PBE predicts that Ba2Mn2Sb3Bi (space group I4mm) (+3% biaxial strain in the (001) plane) has a lattice constant a of 4.626 angstrom, a cell length c of 24.15 angstrom, a ρ of 6.160 g/cc, a ⟨dNN⟩ of 3.112 angstrom, a shortest Sb nearest-neighbour distance of 2.761 angstrom and a first-shell Sb bond distance (max.) of 3.619 angstrom.
Measurements on PbCl2 (Pnma) find a = 7.608, b = 4.525, c = 9.03 Å (diffraction, on the paper's own axes) and a density of 5.85 g/cm³ (cotunnite). r²SCAN gives cotunnite (PbCl2) a lattice constant a of 7.659 angstrom, a unit-cell parameter b of 4.549 angstrom, a cell length c of 9.160 angstrom, a ρ of 5.788 g/cc, a ⟨dNN⟩ of 2.857 angstrom and a shortest Cl nearest-neighbour distance of 2.835 angstrom.
PBEsol predicts that W2CoNi (space group Fm-3m) (at 6 GPa) (remark: doubtful) has a lattice constant a of 5.886 angstrom, a ρ of 15.80 g/cc and a ⟨dNN⟩ of 2.549 angstrom.
PBE gives PdTeSe (space group C2/m) a lattice constant a of 12.00 angstrom, a unit-cell parameter b of 3.953 angstrom, a cell length c of 6.863 angstrom, a ρ of 7.606 g/cc, a ⟨dNN⟩ of 2.609 angstrom and a β angle of the conventional unit cell of 122.9 °.
r²SCAN predicts that SnSi5Ge6 (space group P3m1) (+3% isotropic strain within the (0001) plane) has a lattice constant a of 4.091 angstrom, a cell length c of 19.61 angstrom, a ρ of 4.061 g/cc, a ⟨dNN⟩ of 2.444 angstrom, a shortest Sn nearest-neighbour distance of 2.577 angstrom and a first-shell Sn bond distance (max.) of 2.651 angstrom.
PBE predicts that SnSi4Ge5 (space group I-4m2) (+3% isotropic strain within the (001) plane) has a lattice constant a of 4.160 angstrom, a cell length c of 27.97 angstrom, a ρ of 4.076 g/cc, a ⟨dNN⟩ of 2.490 angstrom, a shortest Sn nearest-neighbour distance of 2.639 angstrom and a first-shell Sn bond distance (max.) of 2.639 angstrom.
r²SCAN predicts that HfTi7Si8 (space group Pm) has a lattice constant a of 8.241 angstrom, a unit-cell parameter b of 3.652 angstrom, a cell length c of 8.279 angstrom, a ρ of 5.095 g/cc, a ⟨dNN⟩ of 2.487 angstrom and a β angle of the conventional unit cell of 105.1 °.
PBE predicts that MgZn2S2Se (space group P3m1) (under an applied pressure of 3 GPa) has a lattice constant a of 3.915 angstrom, a cell length c of 9.614 angstrom, a ρ of 3.880 g/cc, a ⟨dNN⟩ of 2.356 angstrom, a shortest Se nearest-neighbour distance of 2.426 angstrom and a first-shell Se bond distance (max.) of 2.552 angstrom.
PBEsol gives La2ScFeO6 (space group P4/mmm) (at 5 GPa) a lattice constant a of 3.893 angstrom, a cell length c of 7.678 angstrom, a ρ of 6.773 g/cc, a ⟨dNN⟩ of 2.058 angstrom and an average Sc-site bond length (6 nearest neighbors) of 1.969 angstrom.
PBEsol gives MgZnBi4O12 (space group Pm) a lattice constant a of 5.344 angstrom, a unit-cell parameter b of 7.854 angstrom, a cell length c of 5.724 angstrom, a ρ of 7.724 g/cc, a ⟨dNN⟩ of 2.085 angstrom and a β angle of the conventional unit cell of 90.17 °.
PBEsol predicts that TiMoAlC (space group P-6m2) (at 8 GPa) has a lattice constant a of 2.965 angstrom, a cell length c of 13.30 angstrom, a ρ of 5.996 g/cc, a ⟨dNN⟩ of 2.238 angstrom and an average Mo-site bond length (3 nearest neighbors) of 2.087 angstrom.
PBEsol gives MgZrRuGa (space group F-43m) a lattice constant a of 6.427 angstrom, a ρ of 7.163 g/cc and a ⟨dNN⟩ of 2.783 angstrom.
PBE predicts that NdCoAl (space group Pnma) has a lattice constant a of 7.485 angstrom, a unit-cell parameter b of 4.607 angstrom and a cell length c of 6.675 angstrom.
PBE gives TmMn2Al10 (space group Cmcm) a lattice constant a of 8.976 angstrom, a unit-cell parameter b of 10.20 angstrom and a cell length c of 9.015 angstrom.
PBE gives V7Ru6P8 (space group P6/m) a lattice constant a of 10.24 angstrom and a cell length c of 3.095 angstrom.
PBE gives CrVSe4 (space group Imma) (at 2 GPa) a lattice constant a of 6.752 angstrom, a unit-cell parameter b of 7.239 angstrom, a cell length c of 9.713 angstrom, a ρ of 5.859 g/cc, a ⟨dNN⟩ of 2.484 angstrom and a shortest Se nearest-neighbour distance of 2.483 angstrom.